Q: What does MACE-MPA-0 (machine-learned potential) give for Pt$_{3}$CoGe$_{4}$ in No. 6?
A: The average volume per atom is 15.9 Å³/atom.

Q: What does HSE06 hybrid DFT give for rock-salt CaTe?
A: The computed E$_{g}$ (direct) is 3.505 eV.

Task: estimate the DFT (PBE) result for IrRuNb$_{2}$O$_{8}$ in No. 65 (uniaxial [010] strain of +1.5%).
Answer: magnetization M 0.08 μB per atom

Task: estimate the r2SCAN meta-GGA result for ordered Cs$_{0.5}$Rb$_{0.5}$NiF$_{4}$ in No. 129.
Answer: magnetization M 0.00 μB per atom

Task: estimate the HSE06@PBE result for an isolated sheet of AlN.
Answer: EA 2.10 eV

Q: What does BLYP give for beta-NaS?
A: The electron effective mass is 0.45 m_0.

Q: What does DFT (PBE) give for ordered CuIn$_{0.5}$Ga$_{0.5}$O$_{2}$ in No. 58 (+2% equibiaxial strain in (100)) (remark: doubtful: the gap is so narrow that the bands may be inverted)?
A: The hole effective mass (harmonic mean over directions) is 2.502 m_0.

Q: What does BLYP give for B2 AuMg?
A: The average volume per atom is 18.6 Å³/atom.
In the lab, it shows a volume of 17.48 Å³/atom (diffraction).

Task: estimate the WC result for zircon (ZrSiO$_{4}$).
Answer: average volume per atom 10.9 Å³/atom
In experiments on it, the volume is 10.86 Å³/atom (diffraction).

Task: estimate the PET-MAD-S 1.6 (machine-learned potential) result for Zr2Mo2C3Si in P63mc (+1.5% uniaxial strain along [1-100]).
Answer: ΔE vs. the undeformed cell 2.260 meV atom⁻¹ and longitudinal stress in uniaxial tension (+) or compression (−) 3.715 GPa

Task: estimate the r2SCAN meta-GGA result for InAgTe$_{2}$ in No. 115.
Answer: bulk elastic modulus 41 GPa
Experiment gives InAgTe2 (chalcopyrite, I-42d) a bulk modulus of 29.6 GPa.

Task: estimate the DFT (PBEsol) result for NiHfGe$_{2}$Si$_{2}$ in No. 5.
Answer: enthalpy of formation -0.15 eV per atom